Computed values

Q: What does r²SCAN+rVV10 give for a (100)-oriented surface of CoThSi₃ (I4mm, tetragonal) (10.3-Å-thick slab)?
A: The theoretical VBM–CBM gap is 0.00 eV.

Q: What does PBE+D3(BJ) give for an aluminum substitutional on zinc (AlZn) in ordered Mg₀.₅Zn₀.₅Se (R3m, rhombohedral) (1 out of 7) (remark: doubtful: it includes the strain energy of another functional's geometry)?
A: The ΔE_sub is 0.87 eV.

Q: What does DFT (PBE) give for the (010) surface of YCoC2 (Amm2) (11.3 Å film)?
A: The mean nearest-neighbor separation is 1.805 angstrom, the distance between the top and bottom atomic planes of the slab is 10.19 angstrom and the minimum atomic pair distance r_min is 1.334 angstrom.

Task: estimate the DFT (PBEsol) result for Ga₄In₆P₆Sb₃As (Pm, monoclinic) (remark: doubtful: it includes the strain energy of another functional's geometry).
Answer: excess enthalpy over a mechanical mixture of Cm In₃Ga₂P₃As₂ and Cm In₃Ga₂P₃Sb₂ -1.570 meV atom⁻¹

Task: estimate the PET-OMat-S+D3(BJ) (machine-learned potential) result for phosphorus at a substitutional site (PSe) in Se (P3₁21, trigonal) (1 out of 27).
Answer: ΔE_sub 0.57 eV

Q: What does DFT-LDA give for ZrCl₃ (P6₃/mcm, hexagonal) (remark: doubtful)?
A: The D(E) averaged from about 0.4 eV below to about 0.4 eV above EF is 0.706 states/eV per atom.

Experimentally, (In0.25Ga0.75)2O3 (alloy) has a band gap of 4.55 eV (PLD film).
Task: estimate the PBE0@PBE result for InGa3O6 (R3).
Answer: theoretical VBM–CBM gap 4.13 eV

Measurements on BaCu2O2 (I41/amd) find a volume of 16.48 Å³/atom (diffraction).
Task: estimate the rigid-ion Morse (force field) result for BaCu2O2 (I41/amd) (remark: doubtful: it relaxed to a cell whose proportions differ from the given one's by over 8%).
Answer: volume 16.0 Å3/atom